According to r²SCAN+rVV10, rhombohedral Ge3Te2Br2 (R-3m, rhombohedral) has a volume of 27.6 Å3/atom. According to DFT-r2SCAN, La2GaAl2Sn (Imm2) has a volume of 25.7 Å3/atom. According to DFT-PBE, tetragonal Lu2BC2 (I4/mmm, tetragonal) has a volume of 13.4 Å3/atom. At the r²SCAN+rVV10 level, trigonal Na7S2Cl3 (P3m1, trigonal) shows a volume of 25.0 Å3/atom. According to DFT-r2SCAN, trigonal LiScS2 (lithium scandium sulfide) (P-3m1, trigonal) has a volume of 18.1 Å3/atom. At the DFT-r2SCAN level, orthorhombic TlCaF3 (thallium calcium fluoride) (Pnma, orthorhombic) shows a volume of 17.3 Å3/atom. According to r²SCAN+rVV10, trigonal NHF6 (P3m1, trigonal) has a volume of 12.5 Å3/atom. At the DFT-r2SCAN level, Ag2GeWO6 (R3) shows a volume of 12.7 Å3/atom. According to DFT-r2SCAN, cubic intermetallic KNa2Bi (Fm-3m, cubic) has a volume of 30.4 Å3/atom. According to DFT-r2SCAN, B1 LuS has a volume of 19.3 Å3/atom. Experiment gives it a volume of 19.21 Å³/atom (diffraction). According to DFT-r2SCAN, D024 HfPt3 has a volume of 16.1 Å3/atom. Experimentally, it has a volume of 15.83 Å³/atom (diffraction). At the DFT-r2SCAN level, rhombohedral KMg2Zn2P3 (potassium magnesium zinc phosphide) (R-3m, rhombohedral) shows a volume of 21.6 Å3/atom. At the r²SCAN+rVV10 level, trigonal Ta2Si2CN4 (P-3m1, trigonal) shows a volume of 10.7 Å3/atom. At the HSE06+D3 level, orthorhombic GaAlSe3 (gallium aluminum selenide) (Cmc21, orthorhombic) shows a volume of 21.8 Å3/atom. At the DFT-r2SCAN level, ZrTiAs (I4/mmm) shows a volume of 17.7 Å3/atom. At the DFT-r2SCAN level, tetragonal Sr2Pd2Pt2P3 (strontium palladium platinum phosphide) (I-4m2, tetragonal) shows a volume of 18.9 Å3/atom. At the r²SCAN+rVV10 level, monoclinic Mn3As2 (manganese arsenide) (P21/m, monoclinic) shows a volume of 20.4 Å3/atom. According to r²SCAN+rVV10, trigonal LuZnAlC2 (lutetium zinc aluminum carbide) (P3m1, trigonal) has a volume of 12.2 Å3/atom. According to DFT-r2SCAN, rhombohedral SrAl2O(BO3)2 (R-3c, rhombohedral) has a volume of 13.9 Å3/atom. Experimentally, it has a volume of 13.76 Å³/atom (diffraction). According to DFT-r2SCAN, rhombohedral Li8PbO6 (lithium lead oxide) (R-3, rhombohedral) has a volume of 9.2 Å3/atom. Experimentally, Li8PbO6 (R-3) has a volume of 9.24 Å³/atom (diffraction). At the r²SCAN+rVV10 level, cubic Tl2HfCl6 (thallium hafnium chloride) (Fm-3m, cubic) shows a volume of 26.9 Å3/atom. At the DFT-r2SCAN level, Ag2AuI3 (C2) shows a volume of 34.5 Å3/atom. According to DFT-r2SCAN, monoclinic Ta3SbS6 (Cm, monoclinic) has a volume of 20.4 Å3/atom. At the DFT-r2SCAN level, rhombohedral Cs3Ag3P2 (cesium silver phosphide) (R-3m, rhombohedral) shows a volume of 31.8 Å3/atom.